* spinel cobaltosic oxide: DFT (PBE) (remark: not the ground state) highest spin moment of any atom 2.410 Bohr magnetons [measured: ordered moment = 3.26 μB (for Co²⁺ on the tetrahedral site, at 4.2 K, by neutron diffraction)]